Compound, Space group, System, experimental value, Functional, Result
CoPS, "Pmn2_1, no. 31", -, "CoPS (pyrite-type derivative, tetragonal): band gap = 0.4 eV (298 K)", HSE06, computed band-gap energy 1.14 eV
SrAuCuSi2 (100) surface, "I-4m2, no. 119", thickness t = 4.2 Å, -, PET-OMAD-S (machine-learned potential), surface energy 1.01 J/m^2
MgTe, R3m, "Bi substituting for Te (site 1 of 3), 1 in 21", undoped MgTe (F-43m): band gap = 3.6 eV, r2SCANh, computed widest band gap in the vicinity of the Fermi level 1.781 eV; computed gap between the highest occupied and lowest unoccupied levels 0.998 eV; total spin moment per cell 1 μ_B; largest single-site spin moment (m_max) 0.319 μ_B
ordered Rb2Se0.5Te0.5, "R-3m, no. 166", -, -, WC, V/N 46.1 Å3/atom